Simulation summary

Task: estimate the r²SCAN result for tantalum(III) nitride (I4_1md) (remark: doubtful: the k-points may have missed a band edge, or a crossing of bands).
Answer: computed width of the largest electronic gap close to E_F 0.785 eV and computed energy gap between occupied and unoccupied states 0.785 eV
Experiment gives TaN (ε, hexagonal B35) a band gap of 0 eV (a metal, no gap).

Task: estimate the SG4 result for a neutral Ge-on-Pt antisite in a sheet of Ge2PtS2Te2 (35-atom cell).
Answer: electron affinity (EA) 4.99 eV

Task: estimate the r²SCAN+D3(BJ) result for an atomically thin sheet of AlB7N4P4 (Cm) (1 layer) (remark: doubtful).
Answer: cleavage energy E_cl 0.45 J/m2

Task: estimate the SevenNet-l3i5 (machine-learned potential) result for a neutral Zn monovacancy in Zr2Cu2Zn (P4/mbm) (30-atom cell, from the pure elements).
Answer: formation energy 2.02 eV

Q: What does GGA-PBEsol give for the (11-20) surface plane of zinc monoxide (R3m) (4.8 Å film)?
A: The electron affinity (EA) is 4.39 eV.
When ZnO (P63mc) is measured, the electron affinity is 4.38 eV ((11-20) face).

Q: What does BEEF-vdW give for the (001) surface of Cu2In (Cmcm) (4.3 Å film) (remark: doubtful: it includes the strain energy of another functional's geometry)?
A: The specific surface energy is 0.69 J/m2.

Task: estimate the r²SCAN result for the (110) surface plane of RuFe2Al3 (P4/mmm) (6.2 Å film) (remark: doubtful: it includes the strain energy of another functional's geometry).
Answer: specific surface energy 1.88 J/m2

Task: estimate the HSE06 result for the (010) surface plane of In2AlAs2Sb (Cm) (10.8 Å film).
Answer: valence band maximum below the vacuum level 5.23 eV

Q: What does HSEsol give for Sc at the Ti position in TiNb4WC4 (P-1) (1 in 4)?
A: The density of states within about 0.4 eV of the Fermi energy is 0.295 states/eV per atom.

Task: estimate the MACE-MPA-0 (machine-learned potential) result for a neutral Ge monovacancy (site 2 of 2) in La8Ge5As (I-4) (28-atom cell, from the pure elements).
Answer: formation energy 2.31 eV

Q: What does HSE06 give for ZrPtGe (Pnma)?
A: The computed band gap is 0.00 eV.

Task: estimate the r²SCAN result for CaNi4Si6 (I-42m).
Answer: unit-cell parameter a 6.059 Å and cell length c 8.406 Å

Q: What does HSE06 give for Pt at the Sc position in wolframite-type scandium orthotantalate (12.5% Pt)?
A: The computed width of the largest electronic gap close to E_F is 2.073 eV, the computed energy gap between occupied and unoccupied states is 2.073 eV, the net spin magnetization integrated over the cell is 1 μ_B and the largest atomic spin magnetic moment is 0.591 μ_B.

Q: What does r²SCAN give for a sheet of Nb2AgF12 (P-1) (2 layers)?
A: The work function φ is 8.65 eV.

Q: What does HISS+SOC give for the (110) surface of Ba3CaMg2 (P4/mmm) (9.0 Å film) (remark: doubtful: it includes the strain energy of another functional's geometry)?
A: The specific surface energy is 0.40 J/m2.

Q: What does r²SCAN+D3(BJ) give for As at the Te position (site 2 of 2) in ordered MoS0.5SeTe0.5 (Cm) (1 in 4)?
A: The energy of substitution is 0.73 eV.